First-principles data

## ordered Ge₀.₇₅Si₀.₂₅ (#160)
PBE results
remark: without LO-TO splitting
ω_max(Γ): 381 cm-1

## Cd2SSe (R3m), +1% biaxial strain in the (0001) plane
PBEsol results
remark: without LO-TO splitting
ω_max(Γ): 261 cm-1

## aluminum chloride (#12)
PBE+D3(BJ) results
remark: without LO-TO splitting
ω_max(Γ): 441 cm-1

## NiTi₂ (#225)
MACE-MPA-0 (machine-learned potential) results
remark: without LO-TO splitting
ω_max(Γ): 205 cm-1

## t-selenium
LDA results
remark: without LO-TO splitting
ω_max(Γ): 198 cm-1
measured: highest zone-centre phonon = 237 cm⁻¹ (Raman-active A1 mode)

## RbNbN₂ (#166)
PET-OMat-S (machine-learned potential) results
remark: without LO-TO splitting
ω_max(Γ): 618 cm-1

## SrBaZr2O6 (I-42m)
MACE-MPA-0 (machine-learned potential) results
remark: without LO-TO splitting
ω_max(Γ): 745 cm-1

## Pt2Si (I4/mmm), +1.5% uniaxial strain along [001]
PBE results
remark: without LO-TO splitting
ω_max(Γ): 318 cm-1

## fluorite-type cobalt disilicide, +2% uniaxial strain along [111]
LDA results
remark: without LO-TO splitting
ω_max(Γ): 348 cm-1

## B1 zinc telluride
PET-OMat-S (machine-learned potential) results
remark: without LO-TO splitting
ω_max(Γ): 42 cm-1
measured: ZnTe (zinc blende, F-43m): highest zone-centre phonon = 177 cm⁻¹ (single crystal, 300 K, off-resonance Raman)

## Al₃As₂Sb (#156)
LDA results
remark: without LO-TO splitting
ω_max(Γ): 375 cm-1

## PdCu₂Sn (#187)
PET-OMat-S (machine-learned potential) results
remark: without LO-TO splitting
ω_max(Γ): 261 cm-1

## AuZn4Al5 (Cm)
PET-OMat-S (machine-learned potential) results
remark: without LO-TO splitting
ω_max(Γ): 293 cm-1

## NiAs-type MgTe (P63/mmc)
revPBE results
remark: without LO-TO splitting
ω_max(Γ): 293 cm-1

## iridium monosilicide (#198), +1% uniaxial strain along [001], other dimensions held
CHGNet 0.3.0 (machine-learned potential) results
remark: without LO-TO splitting
ω_max(Γ): 209 cm-1

## NbSiC₂ (#156)
PET-OMat-S (machine-learned potential) results
remark: without LO-TO splitting
ω_max(Γ): 705 cm-1

## Ge₁₁Si (#156)
MACE-MPA-0 (machine-learned potential) results
remark: without LO-TO splitting
ω_max(Γ): 345 cm-1

## Ga2Al2AsSb3 (R3m), -2.25% uniaxial strain along [0001], other dimensions held
r2SCAN results
remark: without LO-TO splitting
ω_max(Γ): 347 cm-1

## ordered HfS₁.₂₅Te₀.₂₅Se₀.₅ (#8)
PET-OMat-S (machine-learned potential) results
remark: without LO-TO splitting
ω_max(Γ): 310 cm-1

## Zr₃MoSi₄ (#6)
MACE-MPA-0 (machine-learned potential) results
remark: without LO-TO splitting
ω_max(Γ): 366 cm-1

## ordered InP₀.₅As₀.₅ (#115), +2.4% biaxial strain in the (001) plane
PET-MAD-S 1.6+D3(BJ) (machine-learned potential) results
remark: without LO-TO splitting
ω_max(Γ): 293 cm-1

## GaAl2Sb3 (P3m1), +2.4% biaxial strain in the (10-10) plane
PET-OMAD-S+D3(BJ) (machine-learned potential) results
remark: without LO-TO splitting
ω_max(Γ): 319 cm-1

## YSc₂InN₄ (#139)
PBEsol results
remark: without LO-TO splitting
ω_max(Γ): 538 cm-1

## InGaAlAs₃ (#8)
GFN1-xTB (tight binding) results
remark: without LO-TO splitting
ω_max(Γ): 358 cm-1

## PdFe (#187)
PBEsol results
remark: without LO-TO splitting
ω_max(Γ): 244 cm-1

## Cd₂PI (#156)
MACE-MPA-0 (machine-learned potential) results
remark: without LO-TO splitting
ω_max(Γ): 294 cm-1

## MnFePtNi5 (Pmm2)
PET-OMat-S (machine-learned potential) results
remark: without LO-TO splitting
ω_max(Γ): 267 cm-1

## CoIrNi2Si4 (Pm)
GFN1-xTB (tight binding) results
remark: without LO-TO splitting
ω_max(Γ): 370 cm-1

## AgLi₃Se₂ (#166)
PET-MAD-S 1.6 (machine-learned potential) results
remark: without LO-TO splitting
ω_max(Γ): 428 cm-1

## MgMnO₃ (#140)
PBEsol results
remark: without LO-TO splitting
ω_max(Γ): 872 cm-1

## iron diboride (#62), -2% biaxial strain in the (010) plane
PBEsol results
remark: without LO-TO splitting
ω_max(Γ): 942 cm-1

## beryllium (#194), at 12 GPa
PBEsol results
remark: without LO-TO splitting
ω_max(Γ): 781 cm-1